Simulation summary

HfSe2 (P6_3/mmc) by rev-vdW-DF2 => formation energy from the elements -1.17 eV atom⁻¹
Na2MnF6 (P-31m), spins ferromagnetic by LDA => net magnetization 0.33 Bohr magnetons per atom
Sn3In3Pd4 (P2/c) by HSE => density of states within about 0.4 eV of the Fermi energy 0.316 states/eV per atom
NiPt7Ge4 (C2/m), at the lattice parameters of Co7NiGe4 by HSE03 => calculated electronic band gap 0.00 eV
SnAl4GeTe2 (I-4), -2.4% strain applied along the [110] axis by GGA-PBEsol (remark: doubtful) => me* 0.17 m0
NiTiGeSi (Pmn2_1) by MS2 => density of states within about 0.2 eV of the Fermi energy 0.285 states/eV per atom
Ga4In3P3Sb4 (R3m) by PET-MAD-S 1.6 (machine-learned potential) => lowest q = 0 optical phonon frequency ν_opt (minus sign if imaginary) 25.99 cm⁻¹
CuCrTa2 (P4/mmm) by GGA-PBEsol => C13 173.3 GPa, C33 269.8 GPa, C44 32.36 GPa, VRH Poisson's ratio 0.402, longitudinal wave speed cL in a polycrystal 4.507 km/s, transverse sound velocity vt of the polycrystalline aggregate 1.824 km/s
FePd6Cu (P4/mmm) by PET-OMat-S (machine-learned potential) => K0 146 GPa
Mg4ZnSSe4 (P1), -3% uniaxial strain along [001] by HSE => calculated min. direct gap 3.422 eV, directional harmonic mean hole mass ⟨1/mh*⟩⁻¹ 0.552 m0, energy relative to the unstrained structure 3.923 meV per atom, uniaxial stress (+ tensile, − compressive) -1.585 GPa
Ti2Sc2O7 (Fd-3m) by HSE => calculated electronic band gap 4.04 eV
Ni3CoMgO8 (R-3m) by HSE => mean atomic volume 10.0 Å^3/atom
Sc2GeAt2 (R-3m), -3% (0001) biaxial strain, out-of-plane dimension fixed by r²SCAN+D3(BJ) => average distance from each atom to its closest neighbor 2.835 Å, shortest Ge nearest-neighbour distance 2.696 Å, largest Ge–ligand distance in the first coordination shell 2.696 Å
Hg2PdTa (P4/mmm) by HSE => density of states within about 0.2 eV of the Fermi energy 0.650 states/eV per atom, Fermi velocity averaged over the Fermi surface 5.424 10⁵ m/s
Al3ScN4 (P-43m) by PET-MAD-S 1.6 (machine-learned potential) => longitudinal wave speed cL in a polycrystal 9.607 km/s, transverse sound velocity vt of the polycrystalline aggregate 5.300 km/s, elastic Debye temperature θD 781.1 K
SrP (P6_3/mmc), starting model isostructural with NiAs by PET-OMAD-S (machine-learned potential) => mean atomic volume 28.4 Å^3/atom; vs experiment: SrP (P-62m): volume 28.14 Å³/atom (diffraction)
Ca2MgSbBi (Cmc21) by MACE-MPA-0 (machine-learned potential) => mean atomic volume 30.8 Å^3/atom
V3Mo5 (Cmmm) by MACE-MPA-0 (machine-learned potential) => mean atomic volume 14.9 Å^3/atom
SrY4Se5 (R-3m) by r²SCAN => formation energy from the elements -2.09 eV atom⁻¹
Ru4Co8Nb3Hf (Pm-3m) by HSE => density of states within about 0.4 eV of the Fermi energy 0.603 states/eV per atom, spin polarisation near the Fermi level 24.01 %, largest on-site spin moment 1.923 μ_B
Ni9FeZr2 (P4/mmm) by r²SCAN => lattice constant a 3.669 Å, c 10.85 Å, density 8.710 g/cc, average distance from each atom to its closest neighbor 2.532 Å
Al7PSb6 (I-4m2) by GGA-PBEsol => lowest q = 0 optical phonon frequency ν_opt (minus sign if imaginary) 40.24 cm⁻¹
Ga2Hf3 (P4/mbm), biaxial ε∥ = +2%, (001) plane by WC => density of states within about 0.2 eV of the Fermi energy 0.990 states/eV per atom
Zn3Cd4MgSe8 (P3m1) by GGA-PBEsol => mean atomic volume 25.7 Å^3/atom
GdNaO2 (R-3m) by r²SCAN => mean atomic volume 14.3 Å^3/atom; vs experiment: GdNaO2 (I41/amd): volume 14.28 Å³/atom (diffraction)
V6Zr2SiGe3 (C2) by GGA-PBEsol => formation energy from the elements -0.35 eV atom⁻¹
MoNiF6 (R-3), -1.2% strain applied along the [0001] axis by HSE => calculated min. direct gap 2.335 eV, largest on-site spin moment 1.803 μ_B, energy relative to the unstrained structure 0.379 meV per atom, uniaxial stress (+ tensile, − compressive) -0.720 GPa
cubic AlK3F6, biaxial ε∥ = +1%, (001) plane by r²SCAN => calculated min. direct gap 7.328 eV
Ru3V2Y (P4/mmm) by r²SCAN => mean atomic volume 15.5 Å^3/atom
Ca3SO6 (R-3) by GGA-PBEsol (remark: without LO-TO splitting) => maximum zone-center phonon frequency (no LO-TO splitting) 782 cm⁻¹
Pd4Pt2Cu2Fe (Imm2) by LDA => net magnetization 0.47 Bohr magnetons per atom
IrCoLa (Imma) by BLYP => lowest q = 0 optical phonon frequency ν_opt (minus sign if imaginary) 65.64 cm⁻¹